In experiments on NiTiO3 (R-3), the highest zone-centre phonon is 705 cm⁻¹ (powder, Raman spectroscopy). With PET-OMat-S (machine-learned potential), we obtain for nickel titanate (space group Pnma, no. 62) (remark: without LO-TO splitting) an ω<sub>max</sub>(Γ) of 735 cm^-1.
With PBEsol, we obtain for LiLa<sub>2</sub>AuO<sub>2</sub>Se<sub>2</sub> (space group P-4m2, no. 115) (remark: without LO-TO splitting) an ω<sub>max</sub>(Γ) of 433 cm^-1.
With PBEsol, we obtain for TiFeCoIn (space group F-43m) (remark: without LO-TO splitting) an ω<sub>max</sub>(Γ) of 250 cm^-1.
Calculations on MgGaAlSe<sub>3</sub>Te (space group P1, no. 1) with PET-MAD-S 1.6 (machine-learned potential) (remark: without LO-TO splitting) yield an ω<sub>max</sub>(Γ) of 353 cm^-1.
With PET-MAD-S 1.6 (machine-learned potential), we obtain for the indium gallium aluminum antimonide In<sub>2</sub>Ga<sub>4</sub>AlSb<sub>7</sub> (space group R3m, no. 160) (remark: without LO-TO splitting) an ω<sub>max</sub>(Γ) of 316 cm^-1.
With PET-OMat-S (machine-learned potential), we obtain for BaSrCr4O8 (space group P-31m) (remark: without LO-TO splitting) an ω<sub>max</sub>(Γ) of 562 cm^-1.
With r2SCAN, we obtain for the yttrium niobium oxide Y<sub>3</sub>NbO<sub>7</sub> (space group Pnma, no. 62) (remark: without LO-TO splitting) an ω<sub>max</sub>(Γ) of 900 cm^-1.
With PBEsol, we obtain for ordered Sn<sub>0.125</sub>Si<sub>0.875</sub> (space group P-4m2, no. 115) (remark: without LO-TO splitting) an ω<sub>max</sub>(Γ) of 485 cm^-1.
With PET-OMat-S (machine-learned potential), we obtain for the molybdenum zirconium nitride Mo<sub>4</sub>ZrN<sub>4</sub> (space group I4/m, no. 87) (remark: without LO-TO splitting) an ω<sub>max</sub>(Γ) of 573 cm^-1.
Calculations on C<sub>6</sub>H<sub>6</sub>N<sub>2</sub>O<sub>2</sub>Te (space group P-1, no. 2) (at 0.5 GPa) with r2SCAN+D3(BJ) (remark: without LO-TO splitting) yield an ω<sub>max</sub>(Γ) of 3464 cm^-1.
Calculations on SrTaNO2 (space group P4mm) with PBEsol (remark: without LO-TO splitting) yield an ω<sub>max</sub>(Γ) of 709 cm^-1.
Calculations on the tantalum carbide Ta<sub>3</sub>C<sub>2</sub> (space group Cmcm, no. 63) with SevenNet-l3i5 (machine-learned potential) (remark: without LO-TO splitting) yield an ω<sub>max</sub>(Γ) of 624 cm^-1.